1. ordered Cd0.875Hg0.125S0.875Se0.125 in Cm, Ga_Cd defect (site 4 of 5), 1 out of 14: LDA (remark: doubtful: it includes the strain energy of another functional's geometry) energy of substitution 0.70 eV
2. Zr2AgAl2 in P4/mbm, neutral Ag_Al defect, 40 atoms/cell: GGA-PBEsol average DOS within approximately ±0.4 eV of the Fermi level 0.527 states/eV per atom
3. ordered GaP0.375As0.25Sb0.375 in P3m1, Sn_Ga defect (next to 1 P and 3 Sb), 1 out of 24: LDA computed HOMO-LUMO gap 0.000 eV
4. Hg5ZnSeTe5 in P1, Sb substituting for Te (site 4 of 5), 1 in 15: r²SCAN+SOC (remark: doubtful: it includes the strain energy of another functional's geometry) energy of substitution 0.95 eV
5. chalcopyrite AgGaSe2 in I-42d, Fe substituting for Ga, 25% Fe: HSE06 M_tot per cell 5 μB, max. atomic spin moment m_s 3.891 μB
6. V3W2Mo3 in Immm, (100) surface, 4.6 Å film: HISS computed band gap 0.00 eV
7. Li2TeCl6 in P-31m: HSE06+D3(BJ) computed max. energy gap near E_F 3.448 eV, computed HOMO-LUMO gap 3.448 eV
8. Hg2ZnTe3(11-20) surface in P3m1, t_film = 4.5 Å: HSE12s conduction band minimum below the vacuum level 3.38 eV
9. SrNiF4, (010) film, about 7 Å thick (on the ordered crystal's own axes), with Br for the outermost F: r²SCAN net magnetization 0.33 μ_B/atom
10. thortveitite-type Y2Si2O7, La_Y defect, 1 out of 6: GGA-PBEsol energy of substitution 0.38 eV
11. La2Si2O7 in C2/m: GGA-PBEsol mean high-frequency relative permittivity 3.399, isotropically averaged refractive index n(λ → ∞) 1.844 [measured: La2Si2O7 (phase not stated): refractive index = 1.762 (at 589 nm, greatest principal value)]
12. Ba2Cu2PAs in Amm2: r²SCAN computed band gap 0.00 eV
13. Al3B3As4Sb2 in P3m1: vdW-DF2 formation enthalpy 0.06 eV atom⁻¹
14. ordered Zr0.5Ti1.5Mn in P4/mmm: HSE06 average DOS within approximately ±0.4 eV of the Fermi level 0.597 states/eV per atom, modulus of rigidity (Hill average) 66.13 GPa, E_Hill 171.8 GPa, elastic stiffness coefficient c11 301.9 GPa, elastic stiffness coefficient c12 79.73 GPa, elastic stiffness coefficient c13 82.02 GPa
15. CaIn3 in P6_3/mmc, Hf_Ca defect, 1 out of 6: OFR2 average DOS within approximately ±0.4 eV of the Fermi level 0.481 states/eV per atom
16. HfTi2Te3 in P-62c: PET-OMat-S (machine-learned potential) formation enthalpy -0.63 eV atom⁻¹
17. ε-InSe in P-6m2, Y_In defect (site 2 of 2), 1 out of 16: HSE06+D3 computed max. energy gap near E_F 1.261 eV, computed HOMO-LUMO gap 1.261 eV [measured: undoped InSe (P-6m2): band gap = 1.31 eV (4 K, near-band-edge photoluminescence peak)]
18. orthorhombic CdSnO3: PBE0 computed max. energy gap near E_F 3.333 eV, computed HOMO-LUMO gap 3.333 eV [measured: optical gap = 3.0 eV (at an unstated temperature)]
19. RuIr8, (110)-cut slab, film thickness ~12 Å, {100}-oriented with respect to the parent cubic axes, Ni in place of the outermost Ir: HISS computed band gap 0.00 eV
20. W2TiSi2C5 in R3m: vdW-DF3-opt1 average DOS within approximately ±0.4 eV of the Fermi level 0.408 states/eV per atom
21. Fe2B(1 0 0) surface in I4/mcm, t_film = 5.0 Å: GGA-PBEsol average nearest-neighbor distance 2.064 Å, vertical distance between the film's topmost and bottommost nuclei 3.977 Å, minimum nearest-neighbour distance 2.055 Å
22. SbAsO3, sheet: HSE06 unit-cell parameter a 4.663 Å, unit-cell edge length b 7.025 Å, separation of the outermost nuclei along the surface normal 4.082 Å
23. MgPtIn4(1 0 0) surface in I4/mcm, t_film = 6.9 Å: HSE06 (remark: doubtful) average DOS within approximately ±0.2 eV of the Fermi level 0.374 states/eV per atom
24. SiTe in P-3m1, two-dimensional (2D) nanosheet, 2-layer slab: LDA computed band gap 0.00 eV [measured: bulk SiTe (amorphous): optical gap = 1.24 eV (mobility edge to mobility edge transition, pump-probe reflectivity)]